DFT results

BaGaTe<sub>5</sub>Tl in I4/mcm, No. 140 by r2SCAN+rVV10 => net moment 0.0 μB/atom
IrAsSe in Pca21, no spin by r2SCAN+rVV10 => density 10.89 g/cm³, cohesive energy 5.08 eV/atom; vs measured: IrAsSe (pyrite-type derivative): density 10.97 g/cm³ (298 K, X-ray density)
B<sub>2</sub>HfMgO<sub>6</sub> in R-3, No. 148 by r2SCAN+rVV10 => net moment 0.0 μB/atom
ordered Sn<sub>0.5</sub>Ge<sub>0.5</sub>O<sub>2</sub> in Cmmm, No. 65, temperature: 300, grain: 20 by Boltzmann equation in PET-MAD, on a structure that the potential relaxed and DFT didn't => mean lattice thermal conductivity in grains of 20 nm at 300 K by the Boltzmann equation in a learned potential 10.23 W/(m K)
B<sub>5</sub>CN<sub>4</sub>(11-23) in R3m, No. 160 by r²SCAN => surface energy 2.8 J/m2
Al<sub>2</sub>CaGe<sub>2</sub>Zn<sub>2</sub> in P-3m1, No. 164 by GGA-PBEsol => density 4.36 g/cm³, energy above competing phases 42 meV/atom, states at Fermi level 0.12 per eV per atom
O<sub>8</sub>Sn<sub>3</sub>Ta in Immm, No. 71 by r²SCAN => shear modulus 98 GPa, Young's modulus 249 GPa
Mn5RuAl3B6 in Amm2 by r²SCAN => density 5.98 g/cm³, energy above competing phases 82 meV/atom, cohesive energy 5.09 eV/atom, states at Fermi level 0.34 per eV per atom
ordered CaHf<sub>0.5</sub>Zr<sub>0.5</sub>N<sub>2</sub> in I-4m2, No. 119 by HSE => theoretical least direct gap 1.00 eV, theoretical band gap with spin-orbit coupling 0.96 eV
Ag2Bi4WO10 in Pc, (110) surface by r2SCAN+rVV10 => surface energy 0.9 J/m2
Rb3Cu5Se5 in C2221 by r2SCAN+rVV10 => bulk modulus 32 GPa
H<sub>6</sub>PdSr in F-43m, No. 216 by r2SCAN+rVV10 => energy of formation -0.3 eV/atom
ullmannite-type BiIrS by r2SCAN+rVV10 => density 12.30 g/cm³, energy above competing phases -44 meV/atom, cohesive energy 4.77 eV/atom; vs measured: density 12.41 g/cm³ (pyrite type, 298 K, ordered, X-ray density)
GaSn9 in I-4, (310) surface by r²SCAN => work function 4.4 eV
ordered Mg<sub>0.5</sub>Zn<sub>0.5</sub>TiO<sub>3</sub> in R3, No. 146 by HSE => theoretical least direct gap 5.04 eV
I<sub>2</sub>Sr in P4<sub>2</sub>/mnm, No. 136 by G0W0@r2SCAN (with r2SCAN's spin-orbit coupling added) => theoretical least direct gap by G0W0 with spin-orbit coupling 6.04 eV, theoretical excess of the least direct gap over the band gap by G0W0 with spin-orbit coupling 0.00 eV
O<sub>6</sub>Pt<sub>2</sub>V in C2/m, No. 12, temperature: 300, grain: 50 by Boltzmann equation in r2SCAN+U => mean width of the phonons, as a share of their frequency, at 300 K by the Boltzmann equation in r2SCAN+U 0.58 %
BrF<sub>3</sub>O<sub>4</sub>Sb<sub>4</sub> in P-1, No. 2 by r2SCAN+rVV10 => bulk modulus 25 GPa
CLi<sub>2</sub>O<sub>2</sub>Sc<sub>2</sub> in R-3m, No. 166 by r²SCAN => energy of formation -2.1 eV/atom
Pr<sub>4</sub>Sb<sub>8</sub>Sn<sub>3</sub> in C2/m, No. 12, without spin polarization by r²SCAN => volume 30 Å³/atom
GdS<sub>3</sub>Sc in Pnma, No. 62 by r²SCAN => density 4.60 g/cm³, energy above competing phases -3 meV/atom, cohesive energy 5.66 eV/atom
Lu<sub>2</sub>O<sub>12</sub>W<sub>3</sub> in P-42<sub>1</sub>m, No. 113 by r2SCANh => net moment 0.0 μB/atom
MoZr<sub>5</sub>(001) in C2/m, No. 12 by r²SCAN => surface energy 1.7 J/m2
Sc4SiS2 in Cmcm by Meep, on r2SCAN => wire-grid extinction ratio at 365 nm 21.3 dB, wire-grid transmittance at 365 nm 65 %
alpha-PbO2-type O<sub>2</sub>Sn by r²SCAN => volume 12 Å³/atom; vs measured: O2Sn (P42/mnm): volume 11.91 Å³/atom (diffraction)
AlSiY<sub>2</sub> in Amm2, No. 38, spin-orbit: if heavy by r²SCAN => resistivity at 300 K of a square wire 8 nm wide in r2SCAN, with any correction for spin-orbit coupling 24.0 μΩ cm
GaHIP in P3m1, No. 156 by r2SCAN+rVV10 => energy of formation -0.3 eV/atom
Al<sub>2</sub>CoIrRu<sub>2</sub>Ti<sub>2</sub> in R3m, No. 160 by GGA-PBEsol => theoretical band gap 0.0 eV
Al<sub>2</sub>Li<sub>6</sub>Si in P-3m1, No. 164 by GGA-PBEsol => net moment 0.0 μB/atom
C<sub>2</sub>CaMnO<sub>6</sub> in R-3, No. 148 by r2SCAN+U, with HSE06's ε∞ => static permittivity 9
Ag2ZnSiTe4 in I-4, temperature: 300 by derived from AMSET without the carriers' screening of phonons (r2SCAN's bands fitted to HSE06's, with spin-orbit coupling), and from the phonons' Boltzmann equation (r2SCAN+rVV10) => peak figure of merit with electrons at 300 K for the calculated lattice 0.28
NbO<sub>6</sub>TaZn in Pbcn, No. 60 by HSE => theoretical least direct gap 4.60 eV, theoretical band gap with spin-orbit coupling 4.55 eV, density 7.08 g/cm³, energy above competing phases 11 meV/atom